Formula	Space group	Case	measured	Functional	Remark	Result
W$_{2}$B (tungsten hemiboride)	I4/mcm, tetragonal	uniaxial strain ε = +3% along [100]	-	GGA-PBEsol	-	lowest optical phonon frequency at Γ (imaginary shown as negative) -75.33 cm⁻¹
CGeSn$_{2}$	P3m1, trigonal	-	-	r²SCAN	-	lowest optical phonon frequency at Γ (imaginary shown as negative) 32.44 cm⁻¹
strontium tin phosphide (SrSnP)	P4/nmm, tetragonal	-	-	HSE	-	E$_{form}$ -0.8 eV per atom
YTiIr$_{2}$ intermetallic	P4/mmm, tetragonal	-	-	r²SCAN+D3(BJ)	-	mean atomic volume 17 A^3/atom
LaCoGa3	I4mm	-	-	GGA-PBEsol	-	bulk modulus 93 GPa
CuAgZnIn intermetallic	F-43m, cubic	-	-	HSE	-	E$_{form}$ 0.0 eV per atom
B2 iron monosilicide	-	+1% biaxial strain parallel to (111)	unstrained FeSi (cubic B20, P213): highest zone-centre phonon 454 cm⁻¹ (single crystal, 4 K, far-infrared reflectivity)	HSE	without LO-TO splitting	maximum zone-center phonon frequency (no LO-TO splitting) 354 cm⁻¹
AlB$_{2}$N$_{3}$	Cmc2$_{1}$, orthorhombic	+2% biaxial strain parallel to (001)	-	GGA-PBEsol	-	calculated smallest direct gap 3.996 eV
lanthanum palladium phosphide (LaPdP)	P-6m2, hexagonal	-	-	GGA-PBEsol	-	lowest optical phonon frequency at Γ (imaginary shown as negative) 70.32 cm⁻¹; phonon resistivity ρ$_{ph}$ perpendicular to c at T = 300 K 48.01 uOhm cm; e-ph resistivity at 300 K (I ∥ c) 69.48 uOhm cm; EPC constant λ 0.254; mean free path of electrons at 300 K 7.646 nm
SnS$_{2}$ (stannic sulfide)	Fd-3m, cubic	-	SnS2 (2H polytype, hexagonal layered, P-3m1): band gap 2.25 eV (single crystal, 300 K, FTIR optical absorption)	HLE17	-	calculated energy gap 1.7 eV
Hf2ZrGa3	Cmmm	+2.25% biaxial strain in the (001) plane, other dimensions held	-	r²SCAN+SOC	-	N(E) within ~0.2 eV of E$_{F}$ 0.636 states/eV per atom; total energy per atom referenced to zero strain 14.66 meV atom⁻¹; average in-plane stress (tensile positive) 5.460 GPa
WRu$_{2}$Li intermetallic	Fm-3m, cubic	-	-	RPA@r²SCAN	-	E$_{form}$ 0.0 eV per atom
NaCsTa2S4	P-3m1	-	-	GGA-PBEsol	-	C33 155.3 GPa; C44 43.20 GPa; VRH Poisson's ratio 0.239; longitudinal wave velocity of the polycrystalline aggregate 4.676 km/s; v$_{t}$ (polycrystal) 2.739 km/s; Debye temperature Θ$_{D}$ from the average sound velocity 336.2 K
Sr2PbS4	P21/m	on the lattice of Sr2GeS4	-	HSE	-	calculated energy gap 2.0 eV
MgLa2	Cmcm	-1% biaxial strain in the (001) plane	-	r²SCAN+D3(BJ)	-	N(E) within ~0.2 eV of E$_{F}$ 1.091 states/eV per atom
TiAu3In2	P4/mmm	-	-	HSE	-	net magnetic moment μ 0.2 μ_B/atom